Calculations on SiC (space group P-6m2) (at 1 GPa) with rev-vdW-DF2 yield an average volume per atom of 13.4 Å^3/atom. In experiments on SiC (R3m) at ambient pressure, the volume is 10.33 Å³/atom (diffraction).
Calculations on orthorhombic AlCsS2 (space group Ama2, No. 40) with GGA-PBEsol yield an average volume per atom of 33.4 Å^3/atom.